Computed values

Calculations on alpha-cobalt (#194) with PBEsol yield a D(E) averaged from about 0.2 eV below to about 0.2 eV above E_F of 0.840 states/eV per atom, a Fermi-surface average of v_F of 3.796 10⁵ m/s, a spin polarization near E_F of -60.96 % and a maximum local spin moment of 1.561 Bohr magnetons. Experiment gives it an ordered moment of 1.71 μB (powder, for Co).

Calculations on Au substituting for Pd in Ag4PdCuSn2 (Pm) (1 in 4) with PBEsol yield a cell parameter a of 5.009 Å, a b of 4.652 Å, a unit-cell parameter c of 5.879 Å, a mean dopant-site bond length (CN = 12) of 2.926 Å and a relative change in volume per atom of 0.830 %.

Calculations on PtZrSi2 (#26) with PBEsol yield a cell parameter a of 3.049 Å, a b of 6.920 Å, a unit-cell parameter c of 6.140 Å, a density of 8.778 g/cm³, a mean nearest-neighbor separation of 2.548 Å and a smallest interatomic separation of 2.456 Å.

With PBE+D3(BJ), we obtain for P on the O site (P_O) (next to 3 Sn) in SnHfO4 (#164) (site fraction 1/16) a substitution energy of 4.70 eV.

With HSE06@PBE, we obtain for the (11-20) surface of MgCd2ZnS4 (P3m1) (4.0 Å film) a calculated energy band gap of 3.82 eV.

Calculations on neutral antisite Al on the Ni sublattice (Al_Ni) (site 1 of 2) in Al5Ni3Co2 (#65) (40-atom simulation cell, with respect to the elemental phases) with r²SCAN+rVV10 (remark: doubtful: it includes the strain energy of another functional's geometry) yield a formation energy of 1.62 eV.

Calculations on a neutral vacant C site (Va_C) in Si3C (#115) (32-atom cell, C-rich growth conditions) with r2SCAN yield a formation energy of 1.72 eV.

With PBEsol, we obtain for Al3ScO6 (#146) an atomic volume of 9.2 Å³/atom.

With PBEsol, we obtain for ZnCdMgO3 (#44) (remark: without LO-TO splitting) a highest phonon wavenumber at q = 0 (without LO–TO splitting) of 548 cm^-1.

With GFN1-xTB (tight binding), we obtain for In4SbP3 (P-43m) a bulk modulus B of 62 GPa.

Calculations on bcc molybdenum(001) surface (t_film = 9.5 Å) with PW91 yield a calculated energy band gap of 0.00 eV. Experimentally, bulk Mo (Im-3m) has a band gap of 0 eV (a metal, no gap).

With PBEsol, we obtain for tetragonal STO(100) surface (t_film = 11.1 Å) a calculated energy band gap of 2.46 eV. As measured, bulk SrTiO3 (perovskite, I4/mcm) has a band gap of 3.26 eV (single crystal, 3 K, optical absorption).

With PBEsol, we obtain for a freestanding sheet of Sn3GeTeS3Se4 a conduction band minimum below the vacuum level of 5.50 eV.

Calculations on Sb4SSeTe4 (#6) with PBE+D3(BJ) yield an atomic volume of 29.1 Å³/atom.

With r2SCAN, we obtain for a neutral vacant Ti site (Va_Ti) in InTi2N (#194) (calculated in a cell of 32 atoms) a D(E) averaged from about 0.4 eV below to about 0.4 eV above E_F of 0.444 states/eV per atom.

Calculations on InCsSe3(010) surface (#14) (t_film = 11.8 Å) with PBEsol yield a conduction band minimum below the vacuum level of 3.11 eV.

Calculations on ε-SnAg3(100) surface (t_film = 7.2 Å) with r2SCAN yield a surface formation energy of 0.71 J m-2.

With LDA, we obtain for Zn4HgCdMg6O12 (#1) (remark: doubtful: the cell isn't fully relaxed) an atomic volume of 12.4 Å³/atom.

With r²SCAN+rVV10, we obtain for C40 NbSi2 (P6222) a D(E) averaged from about 0.4 eV below to about 0.4 eV above E_F of 0.311 states/eV per atom.

Calculations on a substitutional Zn atom (Zn_In) in body-centered tetragonal indium (site fraction 1/27) with PBEsol yield a D(E) averaged from about 0.4 eV below to about 0.4 eV above E_F of 0.429 states/eV per atom.

With PBEsol, we obtain for the (100) surface of Fe2Ni3 (C2/m) (10.7 Å film) a surface formation energy of 2.72 J m-2.

Calculations on PbTi3(0001) surface (#194) (t_film = 4.7 Å) with PBEsol yield a surface formation energy of 1.50 J m-2.

With PBE, we obtain for ZnMgGe2O6 (#146) an atomic volume of 10.2 Å³/atom.

With r2SCAN, we obtain for a thin (110)-oriented layer of NiCoSi2 (thickness ≈ 9 Å, indexed as {110} in the underlying tetragonal cell, Fe substituted for the outermost Co) a D(E) averaged from about 0.2 eV below to about 0.2 eV above E_F of 0.523 states/eV per atom, a spin polarization near E_F of -45.34 % and a maximum local spin moment of 2.180 Bohr magnetons.